Computed values

formula	space group	case	measured	theory	remark	result
C40 CrSi2	P6_222	biaxial ε∥ = -1%, (0001) plane	-	r2SCAN meta-GGA	-	energy relative to the unstrained cell 3.495 meV/atom; mean in-plane stress, positive in tension -4.947 GPa
YZnPS	R-3m	-	-	r2SCAN+D3(BJ)	-	computed band gap 1.4 eV
ZrNbSe4	P2/m	-	-	DFT-LDA	doubtful: it includes the strain energy of another functional's geometry	energy of formation -1.1 eV per atom
Mg2Cd2STe3	Cm	under an applied pressure of 1.5 GPa	-	HSEsol	-	computed smallest direct gap 2.135 eV
MgIn2SnAs4	I-42m	at 2 GPa	-	PBE0+SOC	-	computed smallest direct gap 1.533 eV
CdSe	P3121	-	CdSe (P63mc): volume = 28.05 Å³/atom (diffraction)	HISS	doubtful	volume 25 Å³ per atom
Al3P2As	P3m1	-	-	PET-OMat-S (machine-learned potential)	without LO-TO splitting	top optical phonon 427 cm⁻¹
Ag4Cd2Si2SeS7	Pm	-	-	AM05	doubtful: it includes the strain energy of another functional's geometry	energy of mixing from Ag2CdSiS4 and Ag2CdSiSe4 in the Pmn21 structure 3.566 meV/atom
Ba2GaTaO6	Fm-3m	-	-	DFT-LDA	-	energy of formation -3.1 eV per atom
Sc5AlN6	Pmmm	-	-	r2SCAN meta-GGA	-	energy of formation -2.0 eV per atom
Ca2PdCuAl4	Amm2	-	-	PET-MAD-S 1.6 (machine-learned potential)	without LO-TO splitting	top optical phonon 330 cm⁻¹
W2Nb2CN3	Amm2	-	-	DFT (PBEsol)	-	density of states within about 0.2 eV of the Fermi level 0.270 states/eV per atom; shear modulus (Hill average) 248.2 GPa; Young's modulus (Hill average) 609.6 GPa; Poisson's ratio (Hill average) 0.228; longitudinal speed of sound in a polycrystal 7.621 km/s; transverse speed of sound in a polycrystal 4.523 km/s
Li2SnPbBr6	Pm	-	-	r2SCAN+rVV10	-	mean electron mass 0.59 electron masses
Ba2ZnF6	P-3m1	-1.5% uniaxial strain along [0001]	-	r2SCAN meta-GGA	-	computed band gap 6.8 eV
Sn3GeSi10	R3m	-	-	GFN1-xTB (tight binding)	-	volume 24 Å³ per atom
Cu2InBSe4	I-4	-	-	DFT-LDA	-	mean electron mass 0.08 electron masses
Mo3AlGa2Sb3	Fmm2	biaxial ε∥ = -2.4%, (100) plane	-	HSE06 hybrid DFT	-	computed band gap 0.0 eV
FrK3Br4	Cmmm	-	-	r2SCAN meta-GGA	-	lowest optical phonon at the zone centre (negative if imaginary) 31.09 cm⁻¹
BeZn3Se3Te	R3m	-	-	r2SCAN meta-GGA	-	density 5.183 g/cm³; mean distance to the nearest neighbour 2.431 Å; lattice constant a 4.006 Å; lattice constant c 39.41 Å; mean distance from the Be site to its 4 nearest neighbours 2.408 Å
MgSn5	P-62m	-	-	DFT (PBEsol)	-	lowest optical phonon at the zone centre (negative if imaginary) 28.75 cm⁻¹
TaNb3V6Al2	R3m	-	-	DFT (PBEsol)	-	energy of formation -0.1 eV per atom
Cu2B2Te3S	C2	-	-	DFT (PBEsol)	-	density 6.150 g/cm³; mean distance to the nearest neighbour 2.146 Å; lattice constant a 11.37 Å; lattice constant b 5.549 Å; lattice constant c 5.379 Å; β of the conventional cell 116.2 °
ScGa2N3	Imm2	-	-	AM05	-	computed band gap 2.5 eV
Cu2ZnSiSTe3	Cm	-	-	DFT (PBEsol)	-	volume 24 Å³ per atom